First-principles data

Task: estimate the PBEsol result for SrNbF₆ (space group Fm-3m, No. 225).
Answer: G_H 18.81 GPa, Young's modulus (Voigt–Reuss–Hill average) 50.36 GPa, C11 137.6 GPa, C12 9.33 GPa, C44 5.50 GPa and isotropic Poisson ratio (VRH) 0.339

Q: What does PBEsol give for Sc₄As₂SbSe (space group P2/m, No. 10)?
A: The theoretical VBM–CBM gap is 0.00 eV.

Experiment gives Ni3Sn4 (C2/m) a volume of 17.86 Å³/atom (diffraction).
Task: estimate the PET-OMAD-S (machine-learned potential) result for Ni₃Sn₄ (space group C2/m, No. 12).
Answer: cell volume per atom 17.4 Å^3/atom

Task: estimate the N12 result for Li₃NpS₄ (space group Fmmm, No. 69).
Answer: DOS within ~0.4 eV of E_F 0.477 states/eV per atom, spin polarization near the Fermi level 99.57 % and max. atomic spin moment m_s 2.461 Bohr magnetons

Q: What does PBEsol give for Pb₄SSe₃ (space group C2/m, No. 12)?
A: The formation energy per atom is -0.54 eV/atom.

Q: What does HSE06+D3(BJ) give for As₂SSe₂ (space group C2/m, No. 12) (at 2 GPa)?
A: The theoretical lowest direct bandgap is 1.167 eV, the reciprocal of the direction-averaged inverse hole effective mass is 0.394 m_0 and the median energy of optical excitations is 3.224 eV.

Q: What does HSE06 give for MgCd₄Zn₃S₈ (space group P3m1, No. 156)?
A: The theoretical lowest direct bandgap is 2.383 eV.

Task: estimate the PBEsol result for LaTaN₂O (space group P3₂21, No. 154) (remark: without LO-TO splitting).
Answer: highest optical phonon frequency at Γ 923 cm⁻¹